Simulation summary

PBE+D3 run on wurtzite CdSe (P63mc) finished: heat of formation = -0.62 eV per atom; vs lab value: formation enthalpy = -144.8 kJ/mol, or -0.7504 eV/atom (hexagonal, 298 K)
LAK run on B2 YZn (Pm-3m, #221) finished: heat of formation = -0.40 eV per atom; vs lab value: formation enthalpy = -89.79 kJ/mol (powder, 298 K, zinc vapour pressure by dew point)
DFT (PBE) run on Mo2NbCN2 (I4mm, #107) finished: heat of formation = -0.38 eV per atom
r2SCAN meta-GGA run on Ni3Sn2O2 (R-3m, #166) finished: heat of formation = -0.50 eV per atom
r2SCAN meta-GGA run on Ta2CuAl (P4/mmm, #123) finished: heat of formation = -0.09 eV per atom
vdW-DF-cx run on VTiNbN3 (I4mm, #107) (remark: doubtful: it includes the strain energy of another functional's geometry) finished: heat of formation = -1.65 eV per atom
r2SCAN meta-GGA run on Mo2IrCu (P4mm, #99) finished: heat of formation = 0.15 eV per atom
rSCAN run on NbRuRhAl (P4mm) (remark: doubtful: it includes the strain energy of another functional's geometry) finished: heat of formation = -0.67 eV per atom
DFT (PBEsol) run on ordered InP0.75As0.25 (R3m, #160) finished: heat of formation = -0.20 eV per atom
DFT (PBE) run on TaNbSi (P3m1, #156) finished: heat of formation = -0.04 eV per atom
DFT-LDA run on 6H-SiC, initial structure: P63mc, variant 2 finished: heat of formation = -0.27 eV per atom; vs lab value: formation enthalpy = -65.2 kJ/mol (6H, 298 K)
PET-OMAD-S (machine-learned potential) run on Pb3STe2 (P-3m1, #164) finished: heat of formation = -0.42 eV per atom